Task: estimate the PBEsol result for C substituting for N (next to 5 Mo and 1 W) in WMo3N4 [Fmm2] (1 in 12).
Answer: lattice constant a 5.653 Å, lattice constant b 5.702 Å, lattice constant c 9.878 Å, mean distance from the doped site to its 6 nearest neighbours 2.160 Å and change in volume per atom 0.180 %

Task: estimate the r²SCAN result for LaZnSbS [#129].
Answer: lattice constant a 4.629 Å and lattice constant c 9.566 Å

Q: What does PBEsol give for TiTa₆ [#148]?
A: The lattice constant a is 12.26 Å, the lattice constant c is 2.821 Å, the density is 15.38 g/cm³, the mean distance to the nearest neighbour is 2.821 Å and the mean distance from Ti to its 8 nearest neighbours is 2.830 Å.

Task: estimate the PBE result for Si_As in orthorhombic Cu₃AsS₄ (1 out of 4).
Answer: lattice constant a 7.432 Å, lattice constant b 6.470 Å, lattice constant c 6.192 Å, mean distance from the doped site to its 4 nearest neighbours 2.174 Å and change in volume per atom -1.265 %

Q: What does PBE give for Bi substituting for Sn in Si4Ge3Sn [R3m] (1 in 4)?
A: The lattice constant a is 4.067 Å, the lattice constant c is 39.87 Å, the mean distance from the doped site to its 4 nearest neighbours is 2.700 Å and the change in volume per atom is 1.367 %.

Task: estimate the PBEsol result for wurtzite AlN.
Answer: lattice constant a 3.114 Å, lattice constant c 4.983 Å, density 3.253 g/cm³, mean distance to the nearest neighbour 1.891 Å and mean distance from Al to its 4 nearest neighbours 1.894 Å
Experimentally, it has a = 3.111, c = 4.98 Å and a density of 3.255 g/cm³.

Task: estimate the rev-vdW-DF2 result for In substituting for Sn (next to 1 S and 5 Se) in Sn2SSe3 [P21/m] (25% In).
Answer: lattice constant a 6.737 Å, lattice constant b 3.834 Å, lattice constant c 11.41 Å, mean distance from the doped site to its 6 nearest neighbours 2.741 Å and change in volume per atom -3.693 %

Task: estimate the PBEsol result for HgZnSSe [#156].
Answer: lattice constant a 4.019 Å, lattice constant c 6.791 Å, density 6.590 g/cm³, mean distance to the nearest neighbour 2.439 Å and shortest distance between two atoms 2.408 Å

Q: What does r²SCAN give for Ru3Pt [Pmm2]?
A: The lattice constant a is 2.734 Å, the lattice constant b is 4.327 Å and the lattice constant c is 4.725 Å.

Q: What does PBE give for cubic LaAlO3 [Pm-3m]?
A: The lattice constant a is 3.812 Å, the density is 6.409 g/cm³, the mean distance to the nearest neighbour is 2.064 Å and the mean distance from La to its 12 nearest neighbours is 2.696 Å.
In the lab, it shows a = 3.792 Å (cubic, cubic cell). In the lab, LaAlO3 (rhombohedral perovskite, R-3c) shows a density of 6.51 g/cm³.

Task: estimate the PBEsol result for Zn_Al (next to 8 Al and 4 Ga) in GaAl [#6] (1 out of 16).
Answer: lattice constant a 4.886 Å, lattice constant b 3.011 Å, lattice constant c 9.432 Å, mean distance from the doped site to its 12 nearest neighbours 2.857 Å and change in volume per atom -0.229 %

Task: estimate the PBE result for Se_Te in a sheet of GaTe (1 out of 18).
Answer: lattice constant a 4.113 Å, height between the outermost atoms 5.113 Å, mean distance from the doped site to its 3 nearest neighbours 2.538 Å and change in area per atom -0.820 %

Q: What does PBE+D3(BJ) give for WMo₃Se₃Te₅ [#6]?
A: The lattice constant a is 6.085 Å, the lattice constant b is 3.392 Å and the lattice constant c is 13.18 Å.

Q: What does PBEsol give for Ge_As (next to 1 Al and 3 Ga) in CuPt-ordered GaAlAs₂ [#160] (1 out of 14)?
A: The lattice constant a is 4.014 Å, the lattice constant c is 19.83 Å, the mean distance from the doped site to its 4 nearest neighbours is 2.442 Å and the change in volume per atom is 0.253 %.

Q: What does PBEsol give for Fe_Ni in RuNi₂Si₆ [#164] (x_Fe = 12.5%)?
A: The lattice constant a is 3.816 Å, the lattice constant c is 9.642 Å, the mean distance from the doped site to its 8 nearest neighbours is 2.293 Å and the change in volume per atom is -0.625 %.

Task: estimate the PBEsol result for Sb_Sn (site 2 of 2) in AuCuSn₈ [#21] (x_Sb = 4.17%).
Answer: lattice constant a 6.457 Å, lattice constant b 11.64 Å, lattice constant c 6.409 Å, mean distance from the doped site to its 4 nearest neighbours 2.938 Å and change in volume per atom -0.079 %

Task: estimate the PBE result for N_C in In₂CTe [#160] (1 out of 7).
Answer: lattice constant a 4.022 Å, lattice constant c 22.11 Å, mean distance from the doped site to its 4 nearest neighbours 2.335 Å and change in volume per atom 0.503 %

Task: estimate the r²SCAN result for Ag_Zn (site 4 of 4) in Mg₃Zn₅O₈ [#8] (1 out of 10).
Answer: lattice constant a 10.44 Å, lattice constant b 6.532 Å, lattice constant c 5.649 Å, mean distance from the doped site to its 4 nearest neighbours 2.208 Å and change in volume per atom 1.898 %

Q: What does r²SCAN+rVV10 give for As_Te (site 5 of 5) in Ge₂BiSbTe₅ [#160] (x_As = 20%)?
A: The lattice constant a is 4.133 Å, the lattice constant c is 53.70 Å, the mean distance from the doped site to its 3 nearest neighbours is 2.592 Å and the change in volume per atom is -5.446 %.

Q: What does PBEsol give for As substituting for Sn (next to 2 Ge and 2 Sn) in Sn2GeSi [Pmm2] (6.25% As)?
A: The lattice constant a is 4.252 Å, the lattice constant b is 4.261 Å, the lattice constant c is 6.050 Å, the mean distance from the doped site to its 4 nearest neighbours is 2.611 Å and the change in volume per atom is -0.664 %.

Task: estimate the r²SCAN result for rhombohedral AlF₃.
Answer: lattice constant a 4.873 Å and lattice constant c 12.48 Å
When it is measured, a = 4.931, c = 12.446 Å (diffraction).

Task: estimate the PBEsol result for Zr₂Si₂SeS [#99].
Answer: lattice constant a 3.538 Å, lattice constant c 8.309 Å, density 5.581 g/cm³, mean distance to the nearest neighbour 2.624 Å and mean distance from Zr to its 9 nearest neighbours 2.770 Å

Task: estimate the r²SCAN result for Si₅C₄Ge [#8].
Answer: lattice constant a 10.77 Å, lattice constant b 3.173 Å and lattice constant c 8.002 Å

Task: estimate the PBEsol result for Co substituting for Pd (next to 4 Ni and 8 Pd) in Pd3Ni5 [Pm] (8.33% Co).
Answer: lattice constant a 4.459 Å, lattice constant b 2.602 Å, lattice constant c 8.319 Å, mean distance from the doped site to its 12 nearest neighbours 2.591 Å and change in volume per atom -1.159 %